First-principles data

lithium nitridoferrate(III) (space group C2/c), Ag_Li (next to 2 Fe, 4 Li and 4 N), 1 in every 12 substituted; PBEsol; electronic DOS in a window of about ±0.4 eV centered on the Fermi energy: 0.399 states/eV per atom; electron spin polarization in an energy window around EF: -26.61 %; M_tot per cell: 3.664 Bohr magnetons; largest atomic spin magnetic moment: 1.179 Bohr magnetons
ordered Mg₀.₂₅Cd₀.₇₅Te (space group R3m); PBEsol; lattice parameter a: 4.583 Å; c-axis length: 44.80 Å
Mg₈ZnCdO₁₀ (space group C2/m); SevenNet-0+D3(BJ) (machine-learned potential); Hill shear modulus: 83.54 GPa; aggregate Young's modulus Y (VRH): 211.3 GPa; highest zone-center phonon frequency of the computed cell: 616.7 1/cm; mixing energy relative to Mg₄ZnO₅ and Mg₄CdO₅ in the Immm structure: 1.066 meV atom⁻¹; Poisson's ratio from the Hill-averaged bulk and shear moduli: 0.265; aggregate compressional wave velocity VP: 7.620 km/s
MgAl (space group Pmma); CHGNet 0.3.0 (machine-learned potential); highest zone-center phonon frequency of the computed cell: 196.4 1/cm; mixing energy relative to Mg and Al in the P63/mmc structure: -27.73 meV atom⁻¹
TiNbSi₄(110) surface (space group F222), 8.3 Å thick layer; revPBE; vacuum work function: 4.02 eV
BiSbSe₂Te, Bi_Te⁰ (next to 4 Bi and 2 Sb) in a sheet, simulation box of 20 atoms; PBE0@PBE; ionization potential (IP): 5.99 eV
W7Mo (space group P-4m2), Zr substituting for W (site 2 of 3), 14.3% Zr; PBEsol; lattice parameter a: 5.108 Å; c-axis length: 5.039 Å; avg. dopant–NN distance (14 neighbors): 2.958 Å; ΔV_atom/V_atom: 3.171 %
cubic zirconium oxide sulfide(001) surface, 8.5 Å thick layer; RPBE; ionization potential (IP): 4.79 eV
tungsten(IV) sulfide, Mo_W in a sheet, 1 in every 12 substituted; LDA; E_vac − E_CBM: 4.22 eV
rutile zinc(II) fluoride (space group P4₂/mnm), v_Zn⁰, simulation box of 24 atoms; r2SCAN+D3(BJ); theoretical max. energy gap near EF: 4.756 eV; theoretical gap between the highest occupied and lowest unoccupied levels: 0.000 eV [experimental value: undoped ZnF2 (P42/mnm): band gap 7.0 eV]
CeAsS (space group P4/nmm); PBEsol; electronic DOS in a window of about ±0.2 eV centered on the Fermi energy: 1.796 states/eV per atom; electron spin polarization in an energy window around EF: 80.97 %; largest atomic spin magnetic moment: 0.603 Bohr magnetons
CdI2-type magnesium diiodide (space group P3̄m1), two-dimensional (2D) nanosheet, 2 layers thick; r2SCAN+D3(BJ); cleaving energy: 0.19 J/m2
Janus SnSSe (space group P3m1), sheet, 2 layers; PBE+D3 (remark: doubtful); ionization potential (IP): 6.38 eV
Ni2Ge (space group Pnma), (001) surface, 7.3 Å film; PBE; surface energy per unit area: 1.55 J/m2
ordered W₀.₅Mo₀.₅Se₂ (space group Cc), two-dimensional (2D) nanosheet, 2 layers thick; PBE+D3(BJ); mean NN distance: 2.533 Å; vertical distance between the top and bottom atoms: 9.741 Å; average spacing between neighboring layers: 6.380 Å
diarsenic triselenide (space group P2₁/c); LDA; directional harmonic mean hole mass ⟨1/mh*⟩⁻¹: 0.446 m0
SrAg₂Si₂(100) surface (space group I4/mmm), 4.3 Å thick layer; LDA; mean NN distance: 2.537 Å; film thickness t from the outermost nuclear positions: 2.226 Å; minimum atomic pair distance r_min: 2.311 Å
In₂Ga₂As₃N (space group Pm); AM05; theoretical bandgap energy: 0.00 eV
AlNi (space group P4/mmm); PBE (remark: doubtful); electronic DOS in a window of about ±0.4 eV centered on the Fermi energy: 0.433 states/eV per atom; Hill shear modulus: 71.78 GPa; aggregate Young's modulus Y (VRH): 187.1 GPa; Poisson's ratio from the Hill-averaged bulk and shear moduli: 0.304; aggregate compressional wave velocity VP: 6.583 km/s; aggregate shear-wave velocity VS: 3.495 km/s [experimental value: AlNi (Pm-3m): shear modulus 71.5 GPa (polycrystal, 295 K), Poisson's ratio 0.31 (single crystal, aggregate average of measured single-crystal constants); AlNi (Pm-3m): Young's modulus 195 GPa (single crystal, scanning acoustic microscopy and depth-sensing indentation)]
BaGa₂As₂(010) surface (space group P2₁/c), 19.7 Å thick layer; PBEsol; ionization potential (IP): 3.55 eV
VMoN₂ (space group P3̄m1), Mo_V⁰, 36-atom supercell, referenced to the pure elements; r2SCAN; E_form: 1.72 eV
IrCoNiSi₆(100) surface (space group I4mm), 3.9 Å thick layer; PBE; surface energy per unit area: 1.36 J/m2
Ta₂W₂Se₅Te₃ (space group P3m1), As_Se (site 2 of 5), 1 in every 15 substituted; optB88-vdW (remark: doubtful); electronic DOS in a window of about ±0.4 eV centered on the Fermi energy: 0.449 states/eV per atom
CoFe(001) surface (space group Cmme), 7.9 Å thick layer; PBEsol; net magnetic moment μ: 2.18 μ_B/atom